First-principles data

Pd7Sn [Fm-3m, cubic]; HSEsol; computed band gap: 0.00 eV
HfMgB4 [P6/mmm, hexagonal], m/n superlattice, m = 2, n = 2; HSE12s; computed band gap: 0.00 eV
Ga2TeSe [P-6m2]; r2SCAN+D3(BJ); computed band gap: 0.63 eV; vs expt.: GaTe0.5Se0.5 (alloy, monoclinic, C2/m): band gap 1.8 eV (nanostructure, photoluminescence)
CaMg2Pd3 [P4/mmm, tetragonal], in the CaMg2Ag3 lattice; DFT-HSE06; computed band gap: 0.00 eV
In2Al5N4As3 [R3m, rhombohedral]; r2SCAN+SOC; computed band gap: 0.00 eV
trigonal BaSi2 [P-3m1], +1.5% biaxial strain in the (0001) plane, other dimensions held; DFT-HSE06; computed band gap: 0.00 eV; vs expt.: unstrained BaSi2 (Pnma): band gap 1.24 eV (diffuse reflectance)
Ti3Sn [Pmmn, orthorhombic]; HISS; computed band gap: 0.00 eV
Au5Cu [P4/mmm, tetragonal]; PBEsol+SOC; computed band gap: 0.00 eV